DFT results

Cu5Ta (space group P4/mmm) by OFR2 -> volume 12.5 Å³/atom
ZnTe (space group I4/m) by PET-OMAD-S (machine-learned potential) -> volume 33.5 Å³/atom [experiment: ZnTe (F-43m): volume 28.08 Å³/atom (diffraction)]
TiCdRb2O4 (space group I-4), constrained to the K2CdTiO4 lattice by r2SCAN -> mean distance to the nearest neighbour 2.090 Å, mean distance from the Rb site to its 4 nearest neighbours 2.767 Å
MoW4Ta2 (space group R-3m) by r2SCAN -> density of states within about 0.2 eV of the Fermi level 0.368 states/eV per atom